First-principles data

Compound & Symmetry & Case & measured & Method & Result \\
\hline
CuInSnS4 & Imma & - & - & r2SCAN meta-GGA & shear modulus 35 GPa; Young's modulus 93 GPa \\
ZrTi3 & P63/mmc & (21-31) surface & - & r2SCAN meta-GGA & work function 3.6 eV \\
ZnH2C4O4 & C2/c, monoclinic & - & volume = 10.84 Å³/atom (298 K, diffraction) & r2SCAN meta-GGA & volume 11 Å³ per atom \\
HfZrC(100) surface & C2/m, monoclinic & - & - & RPBE & adsorption energy of O by RPBE -3.041 eV \\
Mg2ZnSe2S & Cmc21 & neutral Zn vacancy, Zn-rich & - & r2SCAN meta-GGA & defect formation energy 4.6 eV \\
Sc3AlN & Pm-3m & (310) surface & - & r2SCAN+rVV10 & surface energy 2.0 J/m² \\
Sr3Ga2O6 & I4/mmm, tetragonal & - & - & HSE06+D3 & energy of formation -2.6 eV per atom \\
Sc4Se5S & C2/m & (11-2) surface & - & r2SCAN+rVV10 & surface energy 0.6 J/m² \\
HfCu2Al5 & I4/mmm, tetragonal & - & - & r2SCAN meta-GGA & surface energy of the lowest termination of the easiest face 1.13 J/m²; work function of the lowest termination of the easiest face 4.40 eV \\
Li2(BF4)F(111) surface & I41/amd, tetragonal & - & - & r2SCAN meta-GGA & surface energy 0.4 J/m² \\
ferroelectric LiNbO3 & R3c, rhombohedral & - & band gap = 4.0 eV (trigonal) & G₀W₀@r2SCAN & calculated band gap by G0W0 5.38 eV \\
KCu7Ga8O16 & C2/m, monoclinic & - & - & r2SCAN meta-GGA & shear modulus 55 GPa; Young's modulus 148 GPa \\
Cu2CdGeSeS3 & Cm, monoclinic & - & - & HSE06 hybrid DFT & calculated least direct gap 1.46 eV; calculated band gap with spin-orbit coupling 1.44 eV; density 4.84 g/cm³; energy above competing phases 4 meV/atom \\
Ca12PbTi11(BO3)24 & P-1, triclinic & - & - & r2SCAN meta-GGA & net moment 0.0 μB per atom \\
V5Ge3 & I4/mcm, tetragonal & - & - & r2SCAN+rVV10 & largest atomic moment 0.96 μB; magnetisation 0.00 T; size of the spin polarisation at Fermi level 0.00 %; lead of parallel spins over the best other order -15 meV per magnetic atom \\
Ta6C3N & R3, rhombohedral & - & - & r2SCAN meta-GGA & net moment 0.0 μB per atom \\
NiIrCl6 & C2, monoclinic & - & - & HSE06 hybrid DFT & calculated band gap 0.4 eV \\
SmZrPt6(112) surface & P4/mmm, tetragonal & - & - & r2SCAN meta-GGA & adsorption energy of OH by r2SCAN -0.85 eV; adsorption energy of OOH by r2SCAN 2.54 eV; adsorption energy of OH less that of OOH by r2SCAN -3.391 eV \\
SrZrO3 & Pnma & - & Young's modulus = 170 GPa (perovskite) & DFT (PBEsol) & shear modulus 87 GPa; Young's modulus 220 GPa \\
Pr2Ni12Ge7 & P-6, hexagonal & - & - & r2SCAN meta-GGA & volume 14 Å³ per atom \\
wolframite-type ScTaO4 & P2/c & Cr on Sc's site & - & the study of a defect (r2SCAN, against HSE06's band edges) & defect's formation energy in mid-gap, under the growth that favours it 0.09 eV; defect's formation energy in mid-gap on its cheapest site, under the growth that favours it 0.09 eV \\
Sc2Ni2Al & P4/mbm, tetragonal & - & - & r2SCAN meta-GGA & bulk modulus 112 GPa \\
Mn3Ni5 & Cmmm, orthorhombic & - & - & r2SCAN meta-GGA & elongation of the equilibrium shape 1; flatness of the equilibrium shape 1.03; mean surface energy of the equilibrium shape 2.28 J/m²; formation energy of a 5 nm particle -0.013 eV per atom; sphericity of the equilibrium shape 0.95 \\
Sr5Au2O8 & I4/mmm, tetragonal & - & - & HSE06 hybrid DFT & calculated least direct gap 2.98 eV \\